1. AlSiP (#156): HSE formation enthalpy -0.44 eV atom⁻¹
2. CdGa4Sb4Se (#160): HSE06+D3 formation enthalpy -0.28 eV atom⁻¹
3. ZnSiAsP (#24): r²SCAN formation enthalpy -0.34 eV atom⁻¹
4. calcium ferrite-type CaAl2O4: r²SCAN formation enthalpy -3.29 eV atom⁻¹; vs experimental value: CaAl2O4 (P21/c): formation enthalpy = -2320 kJ/mol (298 K, thermochemical tables)